When Ni₅Li₂Na₆O₁₀ in Cm is calculated with PBE+U, the highest spin moment of any atom is 1.080 Bohr magnetons. Experiment gives unstrained Mn2La2O3Se2 (I4/mmm) an ordered moment of 4.147 μB (for Mn, 6 K, neutron powder diffraction). When Mn₂La₂O₃Se₂ in I4/mmm (-3% uniaxial strain along [100], other dimensions held) is calculated with r2SCAN, the highest spin moment of any atom is 3.893 Bohr magnetons, the strain energy is 9.560 meV/atom and the uniaxial normal stress (compression negative) is -5.888 GPa. We ran PBE+U on VCsO₂ in Cmce and found that its highest spin moment of any atom is 1.900 Bohr magnetons. As measured, unstrained CrN (phase not stated) has an ordered moment of 2.36 μB (for Cr, 4.2 K, low-temperature distorted phase, neutron diffraction). We ran PBEsol on chromium nitride in I4/mmm (+2.4% biaxial strain in the (100) plane, other dimensions held) and found that its highest spin moment of any atom is 2.270 Bohr magnetons, its strain energy is 17.97 meV/atom and its average in-plane stress (σxx + σyy)/2 (tensile > 0) is 14.04 GPa.